Computed values

Na3BaLaO4 in C2/m, No. 12 by r2SCAN → cell volume per atom 17.4 Å³ per atom
LiRhSb in P4/nmm, No. 129 by r2SCAN+rVV10 → cell volume per atom 18.0 Å³ per atom
U2NiC2 in I4/mmm, No. 139 by r2SCAN → cell volume per atom 14.6 Å³ per atom
L12 YPt3 in Pm-3m by r2SCAN → cell volume per atom 17.2 Å³ per atom; vs experiment: volume = 16.93 Å³/atom (diffraction)